compound & space group & system & theory & remark & result & experiment \\
\hline
orthorhombic GaN$_{6}$Sc$_{4}$Y & #65 & (010) plane strained biaxially by -1.6% & PET-MAD-S 1.6 (machine-learned potential) & - & strain energy per atom 7.791 meV/atom; half-trace of the in-plane stress tensor (compression negative) -6.947 GPa & - \\
Cd2SSe & R3m & -3% biaxial strain in the (0001) plane & DFT (PBEsol) & - & (0001) out-of-plane strain 2.764 % & - \\
rhombohedral In$_{3}$O$_{6}$Sc & #148 & ordered, space group R$\bar{3}$, 50% unlike pairs & DFT (PBE) & doubtful: it includes the strain energy of another functional's geometry & relative energy vs. R3 ordering 1.620 meV/atom & - \\
Cl$_{4}$HgSn & - & free-standing 2D crystal & DFT (PBEsol) & - & valence band maximum below the vacuum level 6.88 eV & - \\
CdZn4S5 & R3m & -1.2% biaxial strain in the (10-10) plane & DFT (PBE) & - & conduction-band effective mass 0.17 m_e & - \\
monoclinic CuH$_{2}$O$_{2}$P & #12 & - & PBE+D3(BJ) & - & cell volume per atom 11.4 Å³/atom & - \\
cubic MgZn & #221 & at 5 GPa & DFT-LDA & - & cell volume per atom 15.3 Å³/atom & - \\
tetragonal Al$_{3}$Co & #123 & (001) plane strained biaxially by +0.8% & DFT (PBEsol) & - & calculated band gap E$_{g}$ 0.00 eV & - \\
hexagonal YAlO3 & P63/mmc & +1.5% biaxial strain in the (11-20) plane & vdW-DF-C09 & - & strain energy per atom 4.477 meV/atom; half-trace of the in-plane stress tensor (compression negative) 4.121 GPa & - \\
KLaIrO4 & I4mm & - & SevenNet-l3i5 (machine-learned potential) & - & G$_{Hill}$ 47.94 GPa; Young's modulus E in the Hill approximation 127.2 GPa; second-order elastic constant C$_{11}$ 216.6 GPa; second-order elastic constant C$_{12}$ 48.08 GPa; second-order elastic constant C$_{13}$ 82.98 GPa; second-order elastic constant C$_{33}$ 246.4 GPa & - \\
monoclinic GeO$_{8}$Si$_{3}$ & #12 & - & DFT (r2SCAN) & - & calculated band gap E$_{g}$ 4.98 eV & - \\
trigonal As$_{2}$In$_{3}$N & #156 & - & DFT-LDA & - & cell volume per atom 23.2 Å³/atom & - \\
SiO2 & C2/c & - & DFT (PBEsol) & - & cell volume per atom 15.2 Å³/atom & volume = 17.22 Å³/atom (diffraction) \\
hexagonal Au$_{3}$Sn & #187 & - & LAK & - & density of states within about 0.2 eV of the Fermi energy 0.296 states/eV per atom; Fermi velocity averaged over the Fermi surface 12.17 10⁵ m/s & - \\
TiAg & P4/nmm & on the lattice of TiCu & DFT (PBEsol) & - & lowest zone-center optical phonon frequency (negative if imaginary) 192.5 cm-1 & - \\
trigonal C$_{4}$HfSi$_{3}$ & #156 & - & DFT (PBE) & - & direction-averaged hole mass m$_{h}$ (harmonic mean) 0.387 m_e & - \\